According to PBEsol, Zn3V2O8 (space group C2/m) has a static dielectric constant κ of 12.
At the MACE-MPA-0 (machine-learned potential) level, SrCd6Zn4 (space group P-6m2) shows a volume of 22 A^3/atom.
According to r2SCAN, HfFe2 (space group Fd-3m) (spins tetrahedral) (remark: doubtful) has a ΔE vs. the FM-start solution of 274.0 meV per Fe atom.
According to r2SCAN, Ba2FePbS6 (space group P4/mmm) has a volume of 25 A^3/atom.
At the BLYP level, IrIn2 (space group Fm-3m) shows a bulk elastic modulus of 86 GPa.
At the PBEsol level, AgTeS2 (space group Pmn2_1) (+2% biaxial strain parallel to (010), zero out-of-plane strain) (remark: doubtful: the average over energy may be far from the value at the Fermi level itself, and can even change the other way) shows a N(E) within ~0.2 eV of E_F of 0.235 states/eV per atom.
According to PBEsol, Ca2Co2CuO5 (space group Amm2) (+2% biaxial strain parallel to (001), zero out-of-plane strain) has a calculated VBM–CBM gap of 0.0 eV.
At the PET-OMat-S (machine-learned potential) level, double perovskite Sr2AlNbO6 (+2.25% biaxial strain parallel to (111), zero out-of-plane strain) shows a strain-induced change in total energy of 14.75 meV/atom and a mean in-plane normal stress in the tension-positive convention of 8.176 GPa.
According to LDA, LiRhNiGa (space group F-43m) has a calculated VBM–CBM gap of 0.0 eV.
At the mTASK level, WAl2 (space group I4/mmm) shows a calculated VBM–CBM gap of 0.0 eV.
According to LDA, C22H8NiO6S12 (space group P2_1/c) (1.5 GPa) (remark: doubtful: the cell isn't fully relaxed) has a hole effective mass (harmonic mean over directions) of 1.233 mₑ.
At the MACE-MPA-0 (machine-learned potential) level, Cr4CN (space group I-4m2) shows a volume of 10 A^3/atom.
According to SevenNet-l3i5 (machine-learned potential), MgZn3S2Se2 (space group R3m) has a formation energy of -0.9 eV/atom.
According to HSE06, rhombohedral BiFeO3 (space group R3c) (shear strain of +1.8% between the [1-100] and [11-20] directions) has a calculated E_g^dir of 3.561 eV, a max. atomic spin moment m_s of 4.063 μB, a strain-induced change in total energy of 0.726 meV/atom and a shear stress of 1.006 GPa. In the lab, BiFeO3 (R3c) shows an ordered moment of 3.9 μB (for Fe, give or take 0.2, including the spin that spreads onto neighbouring oxygen, at 5 K, by inelastic neutron scattering, on a single crystal).
At the MACE-MPA-0 (machine-learned potential) level, V4C3O (space group R-3m) shows a lowest zone-centre optic mode frequency (negative when imaginary) of 120.3 cm⁻¹.
At the HSE03 level, CoNi5 (space group P4/mmm) (+1.5% biaxial strain parallel to (001), zero out-of-plane strain) shows a magnetization M of 1.0 μB per atom.